Computed values

Within r²SCAN+rVV10, the (1 0 0) surface of rock-salt SbTb (terminated by SbTb over SbTb) is found to have an outer atoms move out from slab middle (Tb) of -0.11 Å and an outer atoms move out from slab middle (Sb) of 0.10 Å.
The (2 1 0) surface of Cu<sub>2</sub>S<sub>2</sub>Sr (Pnma) (terminated by Cu over Cu and Sr, from the bulk band edges) was studied in HSE06, where its ionization energy equals 4.54 eV.
Within r²SCAN with HSE06 band edges, Si on Ga's site in GaAl2P3 (Cc) (in the growth that favours it most) is found to have a formation energy with Fermi level at valence band top (charge +1) of -1.16 eV, a formation energy with Fermi level at valence band top (charge 0) of 1.08 eV and a formation energy with Fermi level at valence band top (charge -1) of 3.70 eV.
The N vacancy (VN) in Ca<sub>3</sub>Ga<sub>2</sub>N<sub>4</sub> (C2/c) (at (0.12, 0.33, 0.02), Wyckoff 8f) was studied in r²SCAN with HSE06 band edges (remark: further charges may be stable), where its zero phonon line (hole capture at charge -1) equals 2.39 eV, its relaxation energy (hole capture at charge -1) equals 0.68 eV, its mean phonon energy (hole capture at charge -1) equals 44 meV, its lower bound on the Huang Rhys factor (hole capture at charge -1) equals 15.4, its classical barrier to nonradiative capture (hole capture at charge -1) equals 1.08 eV and its emission peak if radiative (hole capture at charge -1) equals 1.71 eV.
Within HSE06, O at an interstitial site (O<sub>i</sub>) in zinc-blende GeSi (alloy in an ordered configuration) (remark: shallow levels aren't counted) is found to have an only stable charge of 0 e.
A (100) slab of Y2Mn2Si2C (C2/m, No. 12) (Si termination above Mn) was studied in r2SCAN, where its work function equals 4.24 eV.
A Sb interstitial (Sb<sub>i</sub>) in BiSbTe<sub>3</sub> (R3m) was studied in HSE06 (remark: further charges may be stable), where its transition level above valence band (+3/-1) equals 0.62 eV and its transition level below conduction band (+3/-1) equals 0.02 eV.
The (11-21) surface of B<sub>2</sub>Ir<sub>3</sub>Lu (P6/mmm) (terminated by Ir over LuIr<sub>2</sub>B<sub>2</sub> and, on the other side, terminated by LuIr<sub>2</sub>B<sub>2</sub> over Ir) was studied in r2SCAN, where its mean surface energy equals 2.03 J/m² and its mean tensile surface stress averaged over directions equals 3.5 N/m.
Within r²SCAN with HSE06 band edges, Ni at the Mg position (NiMg) in akimotoite (MgO<sub>3</sub>Si) is found to have an emission width at 300 K (hole capture at charge -1) of 0.77 eV.
Vacancy-assisted diffusion of substitutional P on Si sites in CSi (P6<sub>3</sub>mc) (4H, 1+ charge state) was studied in r2SCAN (remark: The program warned of excitonic_instability at the lowest form or on the highest hop, so an electronic state may not be the lowest; At the highest saddle the closed shell isn't the lowest electronic state; If the spin changes on the way, to 2 unpaired electrons, the barrier in r2SCAN could be as low as 5.53 eV; If the spin changes on the way, to 2 unpaired electrons, the barrier in HSE06 could be as low as 6.24 eV), where its migration barrier (within the (0 0 1) plane) equals 6.10 eV, its top of the highest hop in which the guest moves equals 6.10 eV and its upper bound on the migration barrier (in all three dimensions) equals 6.79 eV.
Mg at the Na position (MgNa) in Suzuki-type CdCl<sub>8</sub>Na<sub>6</sub> was studied in r²SCAN with HSE06 band edges (remark: further charges may be stable), where its unpaired electrons (charge +1) equals 0.00 and its unpaired electrons (charge 0) equals 1.
N at the S position (NS) in CdInPS (R3m) (growth conditions most conducive to defect formation) was studied in r²SCAN+rVV10 with HSE06 band edges, where its formation energy with Fermi level in mid gap equals 2.32 eV.
Within r²SCAN+U, a randomly mixed alloy of LaTi<sub>0.125</sub>Ga<sub>0.875</sub>O<sub>3</sub> (Pnma) is found to have a mean sizes of spin moments in atomic spheres (Ti) of 0.66 μB.
Li4LaAg5 (P4/mmm) was studied in r2SCAN, where its nearest neighbours (Li–Ag) equals 2.74 Å and its nearest neighbours (La–Ag) equals 3.29 Å.
The (1 0 1) surface of C<sub>5</sub>H<sub>10</sub>ErNO<sub>8</sub> (P2<sub>1</sub>) (terminated by O (out of NO<sub>2</sub>) over 2 O (out of C<sub>2</sub>H<sub>5</sub>O<sub>2</sub>), a half layer of H, C, C<sub>2</sub>H<sub>5</sub> (out of C<sub>2</sub>H<sub>5</sub>O<sub>2</sub>), NO (out of NO<sub>2</sub>) and 2 O) was studied in r²SCAN+rVV10, where its surface energy equals 0.38 J/m².
Within r²SCAN+rVV10, the (0 0 1) surface of NaEu(C<sub>2</sub>O<sub>4</sub>)(SO<sub>3</sub>)·3H<sub>2</sub>O (P-1) (terminated by C over OH) is found to have a moment within spheres of topmost atoms (Eu) of 6.34 μB.
Within r2SCAN, a random alloy of CoNiMnSn (Fm-3m) is found to have a volume of 13.6 Å³ per atom.
Within r²SCAN with HSE06 band edges, a Ca interstitial (Ca<sub>i</sub>) in minrecordite (C<sub>2</sub>CaO<sub>6</sub>Zn) (remark: further charges may be stable) is found to have a unpaired electrons (charge +2) of 0.00, a unpaired electrons (charge +1) of 1 and a unpaired electrons (charge 0) of 0.00.
The (0001) surface of GeInS<sub>3</sub> (P-31m) (terminated by 3 S over Ge, from the bulk band edges) was studied in r²SCAN+rVV10, where its electron affinity equals 4.91 eV.
The (110) surface of AgAuS4 (P2/c) (ending in S over S) was studied in r2SCAN, where its surface energy equals 0.23 J/m².
Within r2SCAN, M-GdO<sub>4</sub>Ta is found to have a volume of 12.6 Å³ per atom. Experiment gives GdO4Ta (P2/c) a volume of 12.61 Å³/atom (diffraction).
The (0 1 0) surface of Nb<sub>2</sub>PS<sub>10</sub> (P2<sub>1</sub>2<sub>1</sub>2) (terminated by S over 4 S, from the bulk band edges) was studied in HSE06, where its ionization energy equals 6.43 eV.
A S–Ga defect pair (SO–GaSi) in alpha-quartz O<sub>2</sub>Si (P3<sub>2</sub>21) was studied in r2SCAN, where its transition level above valence band (+2/+1) equals 0.51 eV, its transition level above valence band (+1/0) equals 1.15 eV and its transition level above valence band (0/-1) equals 2.06 eV.
Within r2SCAN, the neutral Pd vacancy (VPd) in Pd<sub>7</sub>Se<sub>2</sub> (P2<sub>1</sub>/c) (in the palladium-rich limit, 4e position at fractional coordinates 0.47, 0.6, 0.65) is found to have a formation energy of 0.40 eV.